compound  symmetry  system  measured  method  remark  result
pyrite-type MgO2  -  -1.5% uniaxial strain along [001]  -  AM05  -  lowest ω_opt(Γ) (< 0 if imaginary) 217.6 1/cm
Ir2PtNiAl2  #99  on the lattice of Co2PtNiAl2  -  PET-OMat-S (machine-learned potential)  -  lowest ω_opt(Γ) (< 0 if imaginary) 99.47 1/cm
MgCdHg2Te4  Cm  -  -  r2SCAN  -  lowest ω_opt(Γ) (< 0 if imaginary) 19.93 1/cm
WRh4  #87  on the lattice of CrRh4  -  r2SCAN  -  lowest ω_opt(Γ) (< 0 if imaginary) 146.3 1/cm
Fr4ZnSb2  #166  -  -  PBEsol  -  lowest ω_opt(Γ) (< 0 if imaginary) 18.86 1/cm
GaB3Sb2As2  Cm  -  -  SOGGA  -  lowest ω_opt(Γ) (< 0 if imaginary) 30.25 1/cm
Rb2HfCl4Br2  #87  -  -  r2SCAN  -  lowest ω_opt(Γ) (< 0 if imaginary) 31.87 1/cm; ε∞ (isotropic average) 2.855; static refractive index n(0) averaged over directions 1.690; Δn (ne − no) 0.042
La2PdTe  #166  -  -  HSE03  -  lowest ω_opt(Γ) (< 0 if imaginary) 63.25 1/cm
TiPt6Pd  #123  at 10 GPa  -  r2SCAN  -  lowest ω_opt(Γ) (< 0 if imaginary) 91.72 1/cm
KLaSn2O6  Imm2  -  -  PBEsol  -  lowest ω_opt(Γ) (< 0 if imaginary) -98.37 1/cm; ε∞ (isotropic average) 4.720; static refractive index n(0) averaged over directions 2.172
KNa2P  #225  -  -  PBEsol+D3(BJ)  -  lowest ω_opt(Γ) (< 0 if imaginary) 148.6 1/cm
orthorhombic LaTaO4  -  -3.6% biaxial strain in the (010) plane, other dimensions held  unstrained LaTaO4 (monoclinic P21/c): electronic permittivity = 4.63 (ceramic, 300 K, infrared reflectivity fit)  r2SCAN  -  lowest ω_opt(Γ) (< 0 if imaginary) 77.49 1/cm; ε∞ (isotropic average) 4.744; static refractive index n(0) averaged over directions 2.178
D022 VAl3  I4/mmm  -0.5% biaxial strain in the (110) plane  -  HSE06  -  lowest ω_opt(Γ) (< 0 if imaginary) 230.7 1/cm
ordered Fe3Al0.5Ga0.5Si2  #139  +1.5% uniaxial strain along [001]  -  PBEsol  -  lowest ω_opt(Γ) (< 0 if imaginary) 138.5 1/cm
Cs3WO3F3  #146  -  -  r2SCAN  -  lowest ω_opt(Γ) (< 0 if imaginary) 40.04 1/cm; ε∞ (isotropic average) 2.595; static refractive index n(0) averaged over directions 1.611; Δn (ne − no) -0.056
TiNi2  #63  +2% uniaxial strain along [010], other dimensions held  -  MEAM (force field)  doubtful: it relaxed to a cell whose proportions differ from the given one's by over 8%  lowest ω_opt(Γ) (< 0 if imaginary) 121.2 1/cm
FrNa2AsS4  #121  +0.75% biaxial strain in the (100) plane  -  PBEsol  -  lowest ω_opt(Γ) (< 0 if imaginary) 40.89 1/cm; ε∞ (isotropic average) 3.956; static refractive index n(0) averaged over directions 1.989
TiSSe  #186  on the lattice of SnSSe  -  r²SCAN+D3(BJ)  -  lowest ω_opt(Γ) (< 0 if imaginary) 15.98 1/cm
CoPtF6  #148  -0.8% biaxial strain in the (10-10) plane  -  r2SCAN  -  lowest ω_opt(Γ) (< 0 if imaginary) 152.2 1/cm
Ba2BiTaO6  R-3  at 5 GPa  -  PBEsol  -  lowest ω_opt(Γ) (< 0 if imaginary) 24.40 1/cm; ε∞ (isotropic average) 5.692; static refractive index n(0) averaged over directions 2.386; Δn (ne − no) -0.031
Hf3Zn2In  P4/mmm  +1% uniaxial strain along [001], other dimensions held  -  PET-OMat-S (machine-learned potential)  -  lowest ω_opt(Γ) (< 0 if imaginary) 59.58 1/cm
HfTi4VN6  #123  -  -  PET-OMAD-S (machine-learned potential)  -  lowest ω_opt(Γ) (< 0 if imaginary) 91.05 1/cm
In2Si2O7  Fd-3m  -  -  PBEsol  -  lowest ω_opt(Γ) (< 0 if imaginary) 47.67 1/cm
Sc2SeTe2  #166  +2.25% shear strain between [1-100] and [11-20]  -  LDA  -  lowest ω_opt(Γ) (< 0 if imaginary) 58.56 1/cm
Li3ReO4  #121  -  -  PBEsol  -  lowest ω_opt(Γ) (< 0 if imaginary) 164.5 1/cm
Nb3Mo5  Cmmm  -  -  PET-MAD-S 1.6 (machine-learned potential)  -  lowest ω_opt(Γ) (< 0 if imaginary) 136.3 1/cm
Sc2NbZn  P4/mmm  -1.2% biaxial strain in the (100) plane  -  PET-OMat-S (machine-learned potential)  -  lowest ω_opt(Γ) (< 0 if imaginary) 120.0 1/cm
Ga5PAsSb3  Imm2  -  -  PET-OMAD-S (machine-learned potential)  -  lowest ω_opt(Γ) (< 0 if imaginary) 44.79 1/cm; directionally averaged lattice thermal conductivity κL at 300 K 12.72 W/(m·K); mean phonon thermal conductivity κph at 300 K, excluding phonon-isotope scattering 12.89 W/(m·K)
Pb2Sn2HgS5  #8  -  -  MACE-MPA-0 (machine-learned potential)  -  lowest ω_opt(Γ) (< 0 if imaginary) 25.33 1/cm
Pb3GeO  #74  -  -  r2SCAN  -  lowest ω_opt(Γ) (< 0 if imaginary) -157.7 1/cm
ZnScInSSe3  #1  -  -  r2SCAN  -  lowest ω_opt(Γ) (< 0 if imaginary) 67.01 1/cm; ε∞ (isotropic average) 5.933; static refractive index n(0) averaged over directions 2.436
LiBa4AuC2O10  I-42m  -  -  HSE06  -  lowest ω_opt(Γ) (< 0 if imaginary) 46.81 1/cm